Q: What does RPBE give for CdZn2S3 in P3m1 (-2.4% uniaxial strain along [1-100])?
A: The hole mass (harmonic mean over directions) is 0.548 m_e.

Task: estimate the GGA-PBEsol result for NaLaTi2O6 in I-42m (-2.4% biaxial strain in the (001) plane).
Answer: lattice constant a 5.275 Å, lattice constant c 7.938 Å, density 5.316 g/cm³, mean distance to the nearest neighbour 2.035 Å, shortest distance from La to its first shell of neighbours 2.440 Å and longest distance from La to its first shell of neighbours 2.638 Å

Task: estimate the GGA-PBE result for orthorhombic GeSi6Sn in Amm2 (under uniaxial strain of -1.6% in the [010] direction).
Answer: energy relative to the unstrained cell 2.477 meV/atom and uniaxial stress, positive in tension -2.216 GPa

Q: What does WC give for 4H-carborundum (P63mc starting geometry)?
A: The shear modulus (Hill average) is 188.0 GPa, the Young's modulus (Hill average) is 438.3 GPa, the elastic constant C11 is 494.5 GPa, the elastic constant C12 is 109.3 GPa and the elastic constant C13 is 53.86 GPa.
Experiment gives it a Young's modulus of 480 GPa (4H, single crystal, 298 K, p-type layer, doubly-clamped beams, resonant beam frequency), a C11 of 502 GPa (hexagonal (4H, 6H), single crystal, one value given for both 4H and 6H), a C12 of 95 GPa (hexagonal (4H, 6H), single crystal, one value given for both 4H and 6H) and a C13 of 52 GPa (4H, 300 K). Experiment gives SiC (phase not stated) a shear modulus of 168.3 GPa (298 K, sample density 3.128 g/cm3).

Q: What does GGA-PBEsol give for monoclinic Hg5Se4Te in Cm (keeping the Cd5Se4Te lattice)?
A: The mean distance to the nearest neighbour is 2.650 Å and the mean distance from the Hg site to its 4 nearest neighbours is 2.673 Å.

Q: What does r²SCAN give for rock-salt scandium(III) nitride?
A: The bulk modulus is 213 GPa.
Experimentally, it has a bulk modulus of 221 GPa (powder, synchrotron XRD in a diamond anvil cell to 53.9 GPa).

Q: What does HSE06@PBE give for monoclinic Al2BGa3N6 in Cm?
A: The calculated band gap is 4.36 eV.

Q: What does GGA-PBE give for orthorhombic ZrTiO4 (zirconium titanate) in Cmmm (under uniaxial strain of +1.5% in the [001] direction) (remark: without LO-TO splitting)?
A: The highest zone-center phonon is 759 cm⁻¹.
Measurements on unstrained ZrTiO4 (alloy, Pbcn) find a highest zone-centre phonon of 799 cm⁻¹ (Raman spectroscopy).